{"compound": "Ge3As2Sb", "space_group": "C2/m, monoclinic", "system": "(001)-plane biaxial strain: +1.5%", "method": "rev-vdW-DF2", "volume per atom [Å3/atom]": 25.7}
{"compound": "PuTl3", "space_group": "Pm-3m, cubic", "system": "(111)-plane biaxial strain: +1.5%", "method": "LDA", "volume per atom [Å3/atom]": 25.2}
{"compound": "Ta3Co2Ga3", "space_group": "P-62m, hexagonal", "method": "PET-OMat-S (machine-learned potential)", "volume per atom [Å3/atom]": 15.3}
{"compound": "Cs2PdZnBr6", "space_group": "I4/mmm, tetragonal", "method": "HSE06", "volume per atom [Å3/atom]": 34.6}
{"compound": "Y2MnCo3", "space_group": "R-3m, rhombohedral", "method": "N12", "volume per atom [Å3/atom]": 14.9}
{"compound": "Gd3Pb7", "space_group": "Cmmm, orthorhombic", "method": "MACE-MPA-0 (machine-learned potential)", "volume per atom [Å3/atom]": 29.5}
{"compound": "C2H5N11O2", "space_group": "P-1, triclinic", "system": "pressure: 3 GPa", "expt.": "C2H5N11O2 (P-1) at ambient pressure: volume = 10.44 Å³/atom (153 K, diffraction)", "method": "r2SCAN+D3(BJ)", "volume per atom [Å3/atom]": 9.0}
{"compound": "V4GaPb", "space_group": "P4/mmm, tetragonal", "method": "LDA", "volume per atom [Å3/atom]": 14.5}
{"compound": "In3Al4AsSb6", "space_group": "R3m", "method": "r2SCAN", "volume per atom [Å3/atom]": 31.0}
{"compound": "wurtzite cadmium oxide", "system": "+1% uniaxial deformation along [11-20]", "expt.": "unstrained CdO (Fm-3m): volume = 12.94 Å³/atom (diffraction)", "method": "PET-OMat-S (machine-learned potential)", "volume per atom [Å3/atom]": 17.1}
{"compound": "Sc3Ir2Mg3", "space_group": "P-62m, hexagonal", "method": "HSE06", "volume per atom [Å3/atom]": 19.8}
{"compound": "Cs2I3BrF2", "space_group": "I4mm, tetragonal", "method": "PBEsol", "volume per atom [Å3/atom]": 36.5}